Calculated properties

rSCAN run on hexagonal Ti4SiC2S (space group P-6m2) finished: formation energy per atom = -1.17 eV/atom
r2SCAN run on monoclinic InGa2BP4 (space group Pm) finished: softest optical mode frequency at q = 0 (negative if unstable) = 63.82 1/cm
r2SCAN+rVV10 run on Y2RuFeZn (space group Imm2) finished: V/N = 19.5 Å3/atom
HISS run on TlScF6 (space group R-3), at 20 GPa finished: theoretical Eg = 7.47 eV
PBEsol run on VMo (space group Cmmm) finished: bulk resistivity at room temperature = 6.5 μΩ-cm
r2SCAN run on tetragonal Co2HfSi2 (space group I4/mmm), +1% equibiaxial strain in (110) finished: theoretical Eg = 0.00 eV
PBEsol run on rhombohedral TiHfC2 (space group R-3m), keeping the TiVC2 lattice (remark: without LO-TO splitting) finished: maximum zone-center phonon frequency (no LO-TO splitting) = 847 1/cm
PBEsol run on fluorite-type PtAl2 (space group Fm-3m), uniaxially strained by -1.2% along [001] finished: V/N = 17.0 Å3/atom; vs experimental value: unstrained PtAl2 (Fm-3m): volume = 17.20 Å³/atom (diffraction)